ZrNb3CN3 (space group P3m1), (11-20) surface, 6.1 Å film
functional: r2SCAN+SOC
vacuum work function: 3.86 eV

monoclinic AuCu8Ni2 (space group C2/m), (001)-oriented surface, d_slab = 11.0 Å
functional: vdW-DF3-opt1
vacuum work function: 4.74 eV

Ba3TcO6 (space group C2/m), (010) surface, 12.0 Å film
functional: DFT-PBEsol
vacuum work function: 2.66 eV

tetragonal Ni5Sc4Zr (space group P4/mmm), (110)-oriented surface, d_slab = 6.6 Å
functional: DFT-PBEsol
vacuum work function: 3.62 eV

Sc3IrGa2Al3, (10-10) film, about 12 Å thick (on the ordered crystal's own axes), with In for the outermost Ga
functional: DFT-r2SCAN
vacuum work function: 3.82 eV

rhombohedral Cu7Nb6 (space group R-3m), (10-11)-oriented surface, d_slab = 4.2 Å
functional: DFT-HSE06
vacuum work function: 3.99 eV

orthorhombic IrSi, (110)-oriented surface, d_slab = 9.8 Å
functional: DFT-PBEsol
vacuum work function: 4.95 eV
measured: IrSi (Pnma): work function = 5.08 eV (photoemission in UHV)

tetragonal F6HgNaRb2 (space group I4/m), (100)-oriented surface, d_slab = 6.1 Å
functional: DFT-PBEsol
vacuum work function: 7.03 eV

tetragonal CoMnSe2 (space group P-4m2), 2D sheet, 3 monolayers
functional: r2SCAN+rVV10
remark: doubtful
vacuum work function: 5.08 eV

SrAuZn2Sn (space group I4mm), (100) surface, 8.9 Å film
functional: DFT-r2SCAN
vacuum work function: 3.28 eV

orthorhombic MgY2 (space group Cmcm), (001)-oriented surface, d_slab = 5.4 Å
functional: DFT-r2SCAN
vacuum work function: 3.27 eV

Mg4Au2In (space group R-3m), (10-11) surface, 11.9 Å film
functional: DFT-PBEsol
vacuum work function: 3.80 eV

tetragonal AlScZr (space group I4mm), (100)-oriented surface, d_slab = 11.0 Å
functional: HISS
vacuum work function: 3.48 eV

tetragonal AgAlGa2La (space group I-4m2), (100)-oriented surface, d_slab = 6.4 Å
functional: SG4
vacuum work function: 3.64 eV

CoO (space group P63mc), (10-10) surface, 14.9 Å film
functional: DFT-r2SCAN
remark: not the ground state; doubtful
vacuum work function: 5.82 eV
measured: CoO (Fm-3m): work function = 4.6 eV (photoemission spectroscopy)

cubic HfIrMoZr (space group F-43m), (110)-oriented surface, d_slab = 11.5 Å
functional: r2SCAN+SOC
vacuum work function: 4.24 eV